Computed values

DFT (PBEsol) run on VSSe, two-dimensional (2D) nanosheet (remark: doubtful) finished: DOS near EF (about ±0.2 eV) = 0.878 states/eV per atom
DFT (PBEsol) run on KNaMg2As2 (space group P4mm), +3% biaxial strain parallel to (100), zero out-of-plane strain finished: calculated direct band gap = 0.716 eV
PBE+U run on La4Mn3O12 (space group R-3) finished: atomic volume = 12.0 A^3/atom
PBE+D3(BJ) run on Ca4PSbO (space group I4mm), biaxially strained by +0.8% in the (001) plane finished: directionally averaged hole effective mass (harmonic mean) = 0.324 mₑ, strain energy per atom = 1.226 meV per atom, mean in-plane normal stress in the tension-positive convention = 1.034 GPa
DFT (PBE) run on MoIrSi (space group F-43m) finished: atomic volume = 16.7 A^3/atom
PET-MAD-S 1.6 (machine-learned potential) run on La2O3 (space group P-3m1), -2.4% biaxial strain in the (10-10) plane finished: wavenumber of the lowest-lying optical phonon at the Brillouin zone centre (negative if imaginary) = 92.85 cm-1
PBEsol+D3 run on CdHgS2 (space group Pmn2_1) finished: wavenumber of the lowest-lying optical phonon at the Brillouin zone centre (negative if imaginary) = 17.01 cm-1
DFT (PBE) run on MnCrGa2 (space group Fm-3m) finished: total magnetic moment per atom = 1.07 Bohr magnetons per atom
GFN1-xTB (tight binding) run on TiSSe, sheet, +2% biaxial strain in its plane finished: strain energy per atom = 3.923 meV per atom, average in-plane stress (tensile positive) = 0.901 N/m
DFT (LDA) run on 3R-molybdenum disulphide (space group R3m), P = 2 GPa (remark: without LO-TO splitting) finished: ω_max(Γ) = 474 cm-1; vs lab value: MoS2 (P63/mmc) at ambient pressure: highest zone-centre phonon 470 cm⁻¹ (300 K, infrared reflectivity)
revTPSS run on iron diselenide (space group P6_3/mmc) (remark: doubtful: it includes the strain energy of another functional's geometry) finished: ΔHf = -0.21 eV per atom; vs lab value: FeSe2 (phase not stated): formation enthalpy -108.7 kJ/mol (298.15 K, derived from measured decomposition enthalpy at 857 K, decomposition calorimetry)
SevenNet-l3i5+D3(BJ) (machine-learned potential) run on ZrSi3O8 (space group C2/m) finished: ΔHf = -2.74 eV per atom